Computed values

trigonal Mg3H4O5 (P-3m1, #164), uniaxial [1-100] strain of +0.8%
functional: PBEsol+D3
hole mass (harmonic mean over directions): 1.183 m_e

alpha-GeSe (Pnma, #62)
functional: GW (G₀W₀@PBE)
computed smallest direct gap: 1.267 eV
expt.: smallest direct gap = 1.15 eV (single crystal, room-temperature absorption)

monoclinic AlGaYN3 (Cc, #9)
functional: PBE
density: 4.810 g/cm³
mean distance to the nearest neighbour: 1.973 Å

cubic Zr3SiO8 (P-43m, #215), uniaxial [110] strain of +3.6%
functional: r²SCAN
remark: doubtful
hole mass (harmonic mean over directions): 2.827 m_e

tetragonal In5As3Sb2 (I-4m2, #119), (001) biaxial strain, ε = -0.8%
functional: MACE-MPA-0 (machine-learned potential)
volume: 32.0 Å³/atom

monoclinic Mo2WNb (P2/m, #10), (001) biaxial strain, ε = +2%
functional: PET-OMat-S (machine-learned potential)
energy relative to the unstrained cell: 14.07 meV/atom
mean in-plane stress, positive in tension: 6.761 GPa

half-Heusler BiNiSc
functional: r²SCAN
shear modulus (Hill average): 60.61 GPa
Young's modulus (Hill average): 151.0 GPa
elastic constant C11: 186.8 GPa
elastic constant C12: 54.90 GPa
elastic constant C44: 57.30 GPa

rhombohedral Hf3Si3N8 (R3, #146)
functional: PET-OMat-S (machine-learned potential)
elastic constant C44: 85.45 GPa
Poisson's ratio (Hill average): 0.292
longitudinal speed of sound in a polycrystal: 6.032 km/s
transverse speed of sound in a polycrystal: 3.268 km/s
elastic Debye temperature: 476.2 K

trigonal MoHfCN (P3m1, #156), (0001) biaxial strain, ε = +3%
functional: PBEsol
lattice constant a: 3.086 Å
lattice constant c: 5.415 Å
density: 11.17 g/cm³
mean distance to the nearest neighbour: 2.211 Å
shortest distance from Mo to its first shell of neighbours: 2.173 Å
longest distance from Mo to its first shell of neighbours: 2.218 Å

CsCl-type AlRh, at 15 GPa
functional: PBE
density of states within about 0.2 eV of the Fermi level: 0.232 states/eV per atom
mean Fermi velocity: 6.257 10⁵ m/s

orthorhombic TiHfN (Cmmm, #65), (010) biaxial strain, ε = -3%
functional: PET-OMat-S (machine-learned potential)
volume: 13.4 Å³/atom

3C-SiC (F-43m)
functional: PBE
remark: doubtful: it includes the strain energy of another functional's geometry
energy relative to the P3m1 structure: 0.55 meV/atom

cubic CaSeO4 (F-43m, #216)
functional: PBE
mean electron effective mass: 0.42 m_e

rhombohedral InScN2 (R-3m, #166)
functional: WC
remark: without LO-TO splitting
highest zone-center phonon frequency: 579 cm-1

PtSnS2Se2, sheet, strained +2.4% along both in-plane axes
functional: rVV10
remark: doubtful
ionization energy: 6.18 eV

orthorhombic GaB4As5 (Imm2, #44), at 0.5 GPa
functional: MS2
volume: 15.0 Å³/atom

cubic PtCo (Pm-3m, #221)
functional: PBE
density of states within about 0.2 eV of the Fermi level: 1.620 states/eV per atom
spin polarisation near the Fermi level: -87.07 %
largest spin moment on one atom: 1.994 μB
expt.: PtCo (P4/mmm): ordered moment = 1.7 μB (powder, for Co, neutron diffraction)

rhombohedral PtRh5B6 (R32, #155)
functional: PBEsol
volume: 10.1 Å³/atom

MoWS4, sheet
functional: PBEsol
mean electron effective mass: 0.42 m_e

rhombohedral Nb3CN (R3m, #160)
functional: PBEsol
volume: 12.5 Å³/atom

monoclinic As2SeTe2 (C2/m, #12), using the Sb2SeTe2 cell parameters
functional: PBE+D3(BJ)
remark: doubtful
density of states within about 0.2 eV of the Fermi level: 0.133 states/eV per atom

MoS2, sheet
functional: PBEsol
computed band gap: 1.66 eV

rhombohedral Sc4GaN5 (R-3m, #166)
functional: PBEsol
remark: doubtful: the gap is so narrow that the bands may be inverted
mean electron effective mass: 0.29 m_e

Sn3Ge2C9 (R3m)
functional: LAK
density of states within about 0.4 eV of the Fermi level: 0.109 states/eV per atom